According to PET-OMat-S (machine-learned potential), tetragonal Cu2ZnPbTe4 (I-42m) has a mean atomic volume of 30.2 Å3/atom.
According to DFT (r2SCAN), tetragonal GaMoO4F (P4/nmm) (pressure: 4 GPa) has a mean atomic volume of 12.6 Å3/atom.
At the optB88-vdW level, Cr3Si-type Nb3Sb shows a mean atomic volume of 18.9 Å3/atom. As measured, it has a volume of 18.19 Å³/atom (diffraction).
At the r2SCAN+SOC level, tetragonal CaPd2Ge2 (I4/mmm) shows a mean atomic volume of 18.7 Å3/atom.
According to hybrid DFT (HSE06), CuAgB2Se4 (P-1) has a mean atomic volume of 20.6 Å3/atom.
According to DFT (PBEsol), tetragonal LaRuAsO (P4/nmm) has a mean atomic volume of 17.6 Å3/atom.
At the hybrid DFT (HSE06) level, tetragonal MnCo2Ga3 (P4/mmm) (ε_biax = -1.2% in the (110) plane) shows a mean atomic volume of 13.0 Å3/atom.
At the DFT-LDA level, tetragonal Nb3IrNi2 (P4/mmm) shows a mean atomic volume of 14.2 Å3/atom.
At the WC level, rhombohedral perovskite LaCuO3 shows a mean atomic volume of 11.4 Å3/atom. In the lab, it shows a volume of 11.54 Å³/atom (diffraction).
According to PET-OMAD-S (machine-learned potential), Cu2ZnSiSe2Te2 (Fmm2) has a mean atomic volume of 23.4 Å3/atom.
According to PET-OMat-S (machine-learned potential), MnP-type tungsten monophosphide (Pnma) has a mean atomic volume of 14.7 Å3/atom. In the lab, it shows a volume of 14.39 Å³/atom (diffraction).
At the PET-OMAD-S (machine-learned potential) level, hexagonal TiRhSi (P63/mmc) shows a mean atomic volume of 13.7 Å3/atom.
At the DFT (r2SCAN) level, orthorhombic BeZn4SeTe4 (Imm2) (ε_biax = +0.75% in the (001) plane) shows a mean atomic volume of 26.3 Å3/atom.
According to PET-OMAD-S (machine-learned potential), CsBiN (C2/m) has a mean atomic volume of 38.3 Å3/atom.
According to HSEsol, HfSb2 (I4/mcm) has a mean atomic volume of 23.0 Å3/atom. Experiment gives HfSb2 (Pnnm) a volume of 24.00 Å³/atom (diffraction).
At the rev-vdW-DF2 level, monoclinic AlB3N4 (Cm) (uniaxial strain ∥ [100]: -0.8%) shows a mean atomic volume of 8.5 Å3/atom.